Simulation summary

formula	space group	case	functional	V/N [Å^3/atom]	expt.
Pd	Cmcm, No. 63	ISPIN = 1	DFT (r2SCAN)	15.1	Pd (Fm-3m): volume 14.71 Å³/atom (diffraction)
CaVO3F	P21/m, No. 11	-	DFT (r2SCAN)	14.1	-
α-cristobalite AlPO4	-	-	DFT (r2SCAN)	14.6	AlPO4 (P3221): volume 12.88 Å³/atom (298 K, diffraction)
Y4Be4(BO4)[B3O8(OH)2](OH)6	P1, No. 1	-	r²SCAN+rVV10	8.1	-